DFT (r2SCAN) run on AlTi4Se8 (space group F-43m), (100) surface finished: surface energy = 0.29 J/m2
r2SCAN+rVV10 run on NdSbTe (space group P4/nmm) (remark: 4f moments left out) finished: magnetic moment = 0.00 μB/atom
DFT (r2SCAN) run on ScHf3N4 (space group Cmmm, #65) finished: bulk modulus = 265 GPa
DFT (r2SCAN) run on hexagonal Laves phase TaFe2 finished: magnetic moment = 1.44 μB/atom
Boltzmann equation in r2SCAN+rVV10 run on HgGaSbTe (space group R3m, #160) (remark: without scattering by electrons) finished: ratio of the best direction's lattice thermal conductivity to the worst's at 300 K by the Boltzmann equation in r2SCAN = 1.80, lattice thermal conductivity in its worst direction at 300 K by the Boltzmann equation in r2SCAN = 1.21 W/(m K), mean lattice thermal conductivity at 300 K by the Boltzmann equation in r2SCAN = 1.85 W/(m K), mean lattice thermal conductivity in r2SCAN with dispersion forces at 300 K in grains of 20 nm = 1.008 W/(m K)
DFT (r2SCAN) run on Dy2InGe2 (space group P4/mbm, #127) (remark: 4f moments left out) finished: magnetic moment = 0.00 μB/atom
DFT (r2SCAN) run on Th2SbN2 (space group I4/mmm, #139) finished: formation energy = -1.75 eV/atom
the static χ⁽²⁾, static, by perturbation theory run on RbAl(SeO4)2 (space group P-3m1, #164) finished: largest static d for like polarisations = 0.00 pm/V, powder-averaged static d = 0.00 pm/V
r2SCAN+rVV10 run on Sr5Bi3N (space group P63/mcm, #193) finished: shear modulus = 25 GPa, Young's modulus = 61 GPa
DFT (r2SCAN) run on tetragonal Pt3Al (space group P4/mbm, #127) finished: magnetic moment = 0.00 μB/atom
an optimally tuned hybrid with spin-orbit coupling run on CsPO2N2H4 (space group P43212, #96) finished: computed band gap = 8.31 eV
r2SCAN+rVV10 run on Mg2CdTeSe2 (space group Cmc21) finished: lattice thermal conductivity along a at 300 K by the Boltzmann equation in r2SCAN = 3.89 W/(m K), lattice thermal conductivity along b at 300 K by the Boltzmann equation in r2SCAN = 4.28 W/(m K), lattice thermal conductivity along c at 300 K by the Boltzmann equation in r2SCAN = 5.03 W/(m K), free path beyond which half of the heat is carried at 300 K by the Boltzmann equation in r2SCAN = 89.6 nm, mean lattice thermal conductivity with one isotope of each element at 300 K by the Boltzmann equation in r2SCAN = 4.51 W/(m K), share of the heat-carrying phonons' scattering that is by four-phonon collisions at 300 K by the Boltzmann equation in r2SCAN = 15.0 %
Boltzmann equation in r2SCAN run on pseudobrookite MgTi2O5 finished: share of the lattice thermal conductivity that is tunnelling between modes at 300 K by the Boltzmann equation in r2SCAN = 7.20 %, ratio of the best direction's lattice thermal conductivity to the worst's at 300 K by the Boltzmann equation in r2SCAN = 1.17, lattice thermal conductivity in r2SCAN at 300 K in the worst direction = 9.22 W/(m K), mean width of the phonons, as a share of their frequency, at 300 K by the Boltzmann equation in r2SCAN = 2.87 %, mean lattice thermal conductivity at 300 K by the Boltzmann equation in r2SCAN = 9.88 W/(m K)
HSEsol run on CdCN2 (space group R-3m, #166) finished: volume = 12.9 Å³/atom [experiment: volume = 13.10 Å³/atom (diffraction)]
rev-vdW-DF2 run on InS (space group P63/mmc) finished: volume = 26.5 Å³/atom [experiment: InS (Pnnm): volume = 23.29 Å³/atom (diffraction)]
hybrid DFT (HSE06) run on Ge8Se7S (space group P-1) finished: computed band gap = 1.43 eV